Calculations on Ti3Te4 in C2/m (+0.5% biaxial strain in the (001) plane) with PBE yield a mean density of states in a window of roughly ±0.2 eV centred on E_F of 0.955 states/eV per atom, an E(ε) − E(0) of 0.427 meV/atom and a direction-averaged in-plane stress σ_ip (positive for tension) of 0.560 GPa.
With PBEsol, we obtain for TaNb2N3 in P-6m2 (+2.25% biaxial strain in the (0001) plane) a volume per atom of 11.0 Å^3/atom.
Calculations on ZnWO4 in P2/c with PBEsol yield an effective mass of electrons of 1.27 m₀.
With PBE, we obtain for Sr2TiNbO6 in P4/mmm (+1.6% uniaxial strain along [001]) a mean density of states in a window of roughly ±0.2 eV centred on E_F of 0.191 states/eV per atom.
With r²SCAN, we obtain for C2Ge2PbSi3 in Pm, No. 6 (remark: doubtful: it includes the strain energy of another functional's geometry) an E_form of 0.28 eV per atom.
Calculations on tetragonal BaO2 in I4/mmm (-1% uniaxial strain along [100]) with optB88-vdW yield a volume per atom of 16.9 Å^3/atom. When unstrained BaO2 (I4/mmm) is measured, the volume is 16.33 Å³/atom (diffraction).
With LDA, we obtain for Ge2Ni2Pt3Si3 in Cmmm, No. 65 (at a pressure of 4 GPa) a volume per atom of 13.8 Å^3/atom.
Calculations on a 2D slab of molybdenum(IV) selenide (constrained to the MoS2 lattice) with PET-MAD-S 1.6 (machine-learned potential) (remark: without LO-TO splitting) yield a highest phonon wavenumber at q = 0 (without LO–TO splitting) of 365 1/cm.
Calculations on gamma-YPS in P21/c, No. 14 ((001) in-plane biaxial strain of -1.5%) with PET-OMat-S (machine-learned potential) yield an E(ε) − E(0) of 4.092 meV/atom and a direction-averaged in-plane stress σ_ip (positive for tension) of -3.370 GPa.
With PET-OMAD-S (machine-learned potential), we obtain for ordered In0.5Ga0.5As in P3m1, No. 156 (remark: without LO-TO splitting) a highest phonon wavenumber at q = 0 (without LO–TO splitting) of 245 1/cm.
Calculations on Ba3O12Sn4Sr in Pmm2, No. 25 (uniaxial strain ε = -1.2% along [100]) with MACE-MPA-0 (machine-learned potential) yield an E(ε) − E(0) of 1.358 meV/atom and a uniaxial stress (tension positive) of -2.528 GPa.
With HSE06, we obtain for H4KN2Rb in Pm, No. 6 (uniaxial strain ε = -0.75% along [100]) a theoretical smallest valence-to-conduction band gap at the same k-point of 3.739 eV.
With r²SCAN, we obtain for wurtzite AlSb in P63mc (-2.25% uniaxial strain along [0001]) a unit cell dimension a of 4.377 Å, a lattice constant c of 7.022 Å, a density of 4.239 g/cm3, an average distance from each atom to its closest neighbor of 2.654 Å, a minimum distance from Sb to its nearest neighbors of 2.654 Å and a longest Sb–neighbour distance in the first coordination sphere of 2.669 Å. In experiments on unstrained AlSb (F-43m), the density is 4.26 g/cm³ (300 K).
With PBEsol, we obtain for SSeSn in Cc, No. 9 a volume per atom of 29.0 Å^3/atom.
Calculations on Ge2O6TiZr in Amm2, No. 38 with PBE yield a frequency of the lowest Γ-point optical mode (negative values denote imaginary frequencies) of -194.3 1/cm, a relative permittivity ε_r (electronic contribution, averaged over directions) of 5.852 and a long-wavelength index of refraction (isotropic average) of 2.419.
With Stillinger-Weber (force field), we obtain for CdHgSSe in P3m1 a volume per atom of 26.4 Å^3/atom.